DFT results

Calculations on intermetallic HfPd5 in Cmmm with GGA-PBEsol (remark: without LO-TO splitting) yield a maximum zone-center phonon frequency (no LO-TO splitting) of 207 cm-1.

Calculations on Sn2Mo2CGe3 in Pmm2 with GGA-PBEsol yield a density of electronic states g(E) within roughly 0.2 eV on either side of the Fermi level of 0.690 states/eV per atom.

Calculations on SrCuSeF in P4/nmm (-1% uniaxial strain along [110]) with HSE yield a computed energy band gap of 2.4 eV. When SrCuSeF (P4/nmm) is measured, the optical gap is 2.8 eV (at an unstated temperature, by optical transmission, on a film).

With r²SCAN, we obtain for Pb3CdSTe3 in Amm2 an average volume per atom of 33 Å³ per atom.

With LDA, we obtain for Cr3Co4Zn in R-3m a density of electronic states g(E) within roughly 0.2 eV on either side of the Fermi level of 1.015 states/eV per atom, a spin polarization near E_F of 86.30 % and a largest on-site spin moment of 1.461 Bohr magnetons.

With HISS, we obtain for intermetallic FeRh3Al2 in P4/mmm (+3% uniaxial strain along [100], other dimensions held) a density of electronic states g(E) within roughly 0.2 eV on either side of the Fermi level of 0.183 states/eV per atom, a spin polarization near E_F of -34.31 %, a largest on-site spin moment of 3.566 Bohr magnetons, an energy difference ΔE with respect to the unstrained lattice of 8.144 meV/atom and a uniaxial stress (tension positive) of 10.20 GPa.

Calculations on W2MoB2 in P4/mbm with GGA-PBEsol yield a single-crystal elastic constant C33 of 558.0 GPa, a single-crystal elastic constant C44 of 225.0 GPa, a Poisson's ratio (Voigt–Reuss–Hill average) of 0.261, a longitudinal wave velocity of the polycrystalline aggregate of 6.486 km/s, a transverse sound velocity v_t of the polycrystalline aggregate of 3.689 km/s and a Debye temperature from elastic wave velocities of 544.3 K.

With r²SCAN, we obtain for intermetallic Mg2Pt in I4/mcm a volumetric mass density of 7.190 g/cc, an average nearest-neighbour interatomic distance of 2.707 Å, a lattice parameter a of 6.315 Å, a c of 5.645 Å and a mean distance between the platinum site and the 10 closest atoms of 2.730 Å. Measurements on it find a = 6.334, c = 5.621 Å (cell quoted from ICSD entry 245120).

Calculations on Hf2PdSi2 (hafnium palladium silicide) in Immm (at 3 GPa) with GGA-PBEsol yield a softest optical mode frequency at q = 0 (negative if unstable) of 119.4 cm-1.

Calculations on ZrTiMoLi in F-43m with r²SCAN+D3(BJ)-ATM yield a density of electronic states g(E) within roughly 0.2 eV on either side of the Fermi level of 0.675 states/eV per atom, a Fermi velocity averaged over the Fermi surface of 3.960 10⁵ m/s, a polarization-averaged intraband plasma energy of 4.141 eV and a direction-averaged resistivity scaling figure of merit (ρ_0λ) of 12.00 10⁻¹⁶ Ω m².

Calculations on intermetallic LaAuSn in P63mc (+2% biaxial strain in the (0001) plane, other dimensions held) with PET-OMat-S (machine-learned potential) (remark: without LO-TO splitting) yield a maximum zone-center phonon frequency (no LO-TO splitting) of 136 cm-1.

With r²SCAN-L, we obtain for Al4NSb3 in I-42m (+1.5% uniaxial strain along [110]) an average volume per atom of 23 Å³ per atom.